[DFT-PBEsol] cobalt monophosphide (space group P6₃/mmc): formation energy from the elements = -0.60 eV atom⁻¹; vs expt.: CoP (Pnma): formation enthalpy = -35 kcal/mol (298 K)
[DFT (r2SCAN)] TiVN₂ (space group Pmm2): formation energy from the elements = -1.45 eV atom⁻¹
[PET-MAD-S 1.6 (machine-learned potential)] YSc5N6 (space group Pmmm): formation energy from the elements = -2.15 eV atom⁻¹
[MACE-MPA-0 (machine-learned potential)] NbRu (space group P63/mmc): formation energy from the elements = 0.16 eV atom⁻¹
[LAK] Cr₂Ga (space group I4/mmm): formation energy from the elements = 0.34 eV atom⁻¹
[DFT-PBE] ordered W₀.₅Mo₀.₅N (space group P3̄m1) (remark: doubtful: it includes the strain energy of another functional's geometry): formation energy from the elements = -0.30 eV atom⁻¹
[DFT-PBE] ordered ZnS₀.₅Se₀.₅ (space group Cm) (remark: doubtful: it includes the strain energy of another functional's geometry): formation energy from the elements = -0.73 eV atom⁻¹
[DFT (LDA)] MgCdAl₄O₈ (space group F4̄3m) (remark: doubtful: it includes the strain energy of another functional's geometry): formation energy from the elements = -2.99 eV atom⁻¹
[DFT-PBE] NaLuTi₂O₆ (space group Amm2): formation energy from the elements = -2.98 eV atom⁻¹
[WC] cubic perovskite potassium metaniobate (remark: doubtful: it includes the strain energy of another functional's geometry): formation energy from the elements = -2.61 eV atom⁻¹; vs expt.: KNbO3 (orthorhombic perovskite, Amm2): formation enthalpy = -1336 kJ/mol (powder, 298 K, oxide melt solution calorimetry with thermochemical cycle)
[DFT (LDA)] Mo₃ReS₈ (space group Imm2) (remark: doubtful: it includes the strain energy of another functional's geometry): formation energy from the elements = -0.94 eV atom⁻¹
[DFT (r2SCAN)] Ag₃ScF₂Cl₄ (space group I4/mmm): formation energy from the elements = -1.60 eV atom⁻¹
[DFT-PBE] ordered Sn₀.₅Si₀.₅C (space group P4̄m2): formation energy from the elements = 0.35 eV atom⁻¹
[DFT (r2SCAN)] CdHg₄ZnS₆ (space group Cm): formation energy from the elements = -0.45 eV atom⁻¹
[PET-OMat-S (machine-learned potential)] PbCu₂ (space group I4/mmm): formation energy from the elements = 0.24 eV atom⁻¹
[rev-vdW-DF2] NaLaSn₂O₆ (space group I4̄2m) (remark: doubtful: it includes the strain energy of another functional's geometry): formation energy from the elements = -2.28 eV atom⁻¹
[optB88-vdW] ordered Zr₀.₅Ti₀.₅Si₂ (space group F222) (remark: doubtful: it includes the strain energy of another functional's geometry): formation energy from the elements = -0.40 eV atom⁻¹
[MACE-MPA-0 (machine-learned potential)] half-Heusler TiFeSb: formation energy from the elements = -0.40 eV atom⁻¹
[DFT (LDA)] hexagonal tungsten silicide (space group P6₂22) (remark: doubtful: it includes the strain energy of another functional's geometry): formation energy from the elements = -0.36 eV atom⁻¹; vs expt.: WSi2 (I4/mmm): formation enthalpy = -22.2 kcal/mol (298 K)
[DFT (LDA)] 1T-tungsten(IV) telluride (remark: doubtful: it includes the strain energy of another functional's geometry): formation energy from the elements = 0.19 eV atom⁻¹; vs expt.: WTe2 (Pmn21): formation enthalpy = -0.131 eV/atom (single crystal, 298.15 K, fluorine combustion calorimetry)
[PW91] Ag4In7Sn (space group P-43m): formation energy from the elements = -0.03 eV atom⁻¹
[DFT (LDA)] WPI (space group P-6m2): formation energy from the elements = 0.12 eV atom⁻¹
[DFT-PBEsol] AuCuSn₈ (space group C222): formation energy from the elements = -0.07 eV atom⁻¹
[DFT-PBE] InB2P3 (space group Imm2) (remark: doubtful: it includes the strain energy of another functional's geometry): formation energy from the elements = -0.10 eV atom⁻¹